DFT results

Calculations on TiSnS₃ [Pnma, orthorhombic] with rev-vdW-DF2 yield a volume per atom of 21.3 Å3/atom.
Calculations on Mg₂Cu₃Al₈Ge₂ [I4/mmm, tetragonal] with r2SCAN yield a volume per atom of 16.8 Å3/atom.
Calculations on Zr₄Pd₂N [Fd-3m, cubic] with r2SCAN yield a volume per atom of 17.4 Å3/atom.
With r2SCAN, we obtain for monoclinic Y2O3 [C2/m] a volume per atom of 13.8 Å3/atom. As measured, Y2O3 (Ia-3) has a volume of 14.90 Å³/atom (295 K, diffraction).
With r²SCAN+rVV10, we obtain for cesium hexabromotantalate(V) [R-3, rhombohedral] a volume per atom of 32.8 Å3/atom.
With r²SCAN+rVV10, we obtain for Sr2Hf2(O2)F10 [C2/m] a volume per atom of 13.1 Å3/atom.
With r2SCAN, we obtain for CoRuSi₃ [P-4c2, tetragonal] a volume per atom of 13.0 Å3/atom.
With r2SCAN, we obtain for BiV₂SbO₈ [C2, monoclinic] a volume per atom of 12.9 Å3/atom.
With r²SCAN+rVV10, we obtain for sodium selenite [P2₁/c, monoclinic] a volume per atom of 13.4 Å3/atom. Experimentally, it has a volume of 14.03 Å³/atom (293 K, diffraction).
With rev-vdW-DF2, we obtain for Na₂N [P4/nmm, tetragonal] a volume per atom of 24.3 Å3/atom.
With r2SCAN, we obtain for NaLi2ErO3 [P21/c] a volume per atom of 10.8 Å3/atom.
Calculations on AgIr₃O₈ [P2, monoclinic] with r2SCAN yield a volume per atom of 11.0 Å3/atom.
With r²SCAN+U, we obtain for Bi₂MnTiO₆ [Pm, monoclinic] a volume per atom of 14.6 Å3/atom.
Calculations on La₃RuN₄F [I4/mcm, tetragonal] with r²SCAN+rVV10 yield a volume per atom of 14.9 Å3/atom.
With r2SCAN, we obtain for Sc2HfB6 [R-3m] a volume per atom of 10.0 Å3/atom.
With r²SCAN+rVV10, we obtain for Na₂AgBi [Cmcm, orthorhombic] a volume per atom of 26.8 Å3/atom.